When orthorhombic TiNbS<sub>4</sub> (Cmmm, orthorhombic) is calculated with DFT (PBE), the formation enthalpy is -1.11 eV per atom. When monoclinic SiGe<sub>3</sub> (Cm, monoclinic) is calculated with MACE-MPA-0 (machine-learned potential), the formation enthalpy is 0.08 eV per atom. We ran r2SCAN meta-GGA on β-MoGe2 (I4/mmm) (remark: doubtful: it includes the strain energy of another functional's geometry) and found that its formation enthalpy is -0.12 eV per atom. When monoclinic YScTaNbO<sub>8</sub> (P2, monoclinic) is calculated with DFT (PBEsol), the formation enthalpy is -3.25 eV per atom. We ran r2SCAN meta-GGA on TlIn2P3 (P3m1) (remark: doubtful: it includes the strain energy of another functional's geometry) and found that its formation enthalpy is -0.20 eV per atom. When monoclinic Al<sub>2</sub>TaNbO<sub>8</sub> (Cm, monoclinic) is calculated with DFT (PBEsol), the formation enthalpy is -2.95 eV per atom. We ran r2SCAN meta-GGA on GaAlAs2 (P3m1) (remark: doubtful: it includes the strain energy of another functional's geometry) and found that its formation enthalpy is -0.54 eV per atom. We ran MACE-MPA-0 (machine-learned potential) on tetragonal dinickel boride (Ni<sub>2</sub>B) (I4/mcm, tetragonal) and found that its formation enthalpy is -0.29 eV per atom. As measured, it has a formation enthalpy of -63.8 kJ/mol (tetragonal, 298 K). When NaLi2Ag2F5 (Imm2) is calculated with DFT (PBE), the formation enthalpy is -2.02 eV per atom. When trigonal Ni<sub>2</sub>GaAl<sub>2</sub> (P3m1, trigonal) is calculated with DFT (PBE) (remark: doubtful: it includes the strain energy of another functional's geometry), the formation enthalpy is -0.54 eV per atom. When monoclinic CuAgTl<sub>2</sub>Sn<sub>4</sub>P<sub>8</sub> (C2, monoclinic) is calculated with DFT (PBEsol), the formation enthalpy is 0.02 eV per atom. We ran DFT (PBE) on cubic WAu<sub>3</sub> (Fm-3m, cubic) and found that its formation enthalpy is 0.53 eV per atom. When Hf2ZrTiO8 (Cmm2) is calculated with SevenNet-0 (machine-learned potential), the formation enthalpy is -3.37 eV per atom. When orthorhombic calcium carbide (CaC<sub>2</sub>) (Cmcm, orthorhombic) is calculated with DFT-LDA, the formation enthalpy is -0.05 eV per atom. Experimentally, CaC2 (α) has a formation enthalpy of -62.8 kJ/mol (298 K). We ran SevenNet-0 (machine-learned potential) on cubic KRbHfCl<sub>6</sub> (F-43m, cubic) and found that its formation enthalpy is -2.06 eV per atom. When monoclinic CoCu (C2/m, monoclinic) is calculated with DFT-LDA (remark: doubtful: it includes the strain energy of another functional's geometry), the formation enthalpy is 0.14 eV per atom. We ran PET-MAD-S 1.6 (machine-learned potential) on rhombohedral GeSnSTe (R3m, rhombohedral) and found that its formation enthalpy is -0.22 eV per atom. When monoclinic Zn<sub>2</sub>Al<sub>3</sub> (C2/m, monoclinic) is calculated with DFT (PBEsol), the formation enthalpy is 0.02 eV per atom. When monoclinic Hf<sub>2</sub>P<sub>3</sub>I<sub>3</sub> (Pm, monoclinic) is calculated with PET-MAD-S 1.6 (machine-learned potential) (remark: doubtful: it includes the strain energy of another functional's geometry), the formation enthalpy is -0.53 eV per atom. When trigonal Nb<sub>2</sub>Se<sub>3</sub>Te (P3m1, trigonal) is calculated with SCAN (remark: doubtful: it includes the strain energy of another functional's geometry), the formation enthalpy is -0.79 eV per atom. When monoclinic GeSSe (P2<sub>1</sub>/m, monoclinic) is calculated with PBE+D3(BJ), the formation enthalpy is -0.26 eV per atom. When GeSnO4 (P21/c) is calculated with PBE+D3 (remark: doubtful: it includes the strain energy of another functional's geometry), the formation enthalpy is -1.70 eV per atom. When WRuO4 (Cmmm) is calculated with DFT (PBEsol), the formation enthalpy is -1.62 eV per atom. When B2 rubidium iodide is calculated with r²SCAN+D4 (remark: doubtful: it includes the strain energy of another functional's geometry), the formation enthalpy is -1.86 eV per atom. Experiment gives RbI (Fm-3m) a formation enthalpy of -328 kJ/mol (298 K). We ran MACE-MPA-0 (machine-learned potential) on triclinic Li<sub>4</sub>Sc<sub>2</sub>BiSbS<sub>8</sub> (P-1, triclinic) and found that its formation enthalpy is -1.23 eV per atom. When orthorhombic HfTiN (Cmmm, orthorhombic) is calculated with r²SCAN+SOC (remark: doubtful: it includes the strain energy of another functional's geometry), the formation enthalpy is -1.40 eV per atom. When monoclinic B<sub>2</sub>NAs (C2/m, monoclinic) is calculated with SevenNet-0 (machine-learned potential), the formation enthalpy is -0.14 eV per atom. We ran DFT (PBEsol) on orthorhombic CoAuSi<sub>2</sub> (Pmn2<sub>1</sub>, orthorhombic) and found that its formation enthalpy is -0.22 eV per atom. We ran PBE+D3(BJ) on monoclinic HfSn<sub>3</sub>Se<sub>8</sub> (P2/m, monoclinic) and found that its formation enthalpy is -0.58 eV per atom. We ran rSCAN on scheelite-type zirconium germanate (remark: doubtful: it includes the strain energy of another functional's geometry) and found that its formation enthalpy is -2.85 eV per atom. We ran DFT (PBEsol) on orthorhombic TiCu (Amm2, orthorhombic) (remark: doubtful: it includes the strain energy of another functional's geometry) and found that its formation enthalpy is 0.04 eV per atom. Experimentally, TiCu (P4/nmm) has a formation enthalpy of -22.2 kJ/mol (powder, calorimetry). When Ni2TaCo6Al3 (Pmm2) is calculated with MACE-MPA-0 (machine-learned potential), the formation enthalpy is -0.26 eV per atom.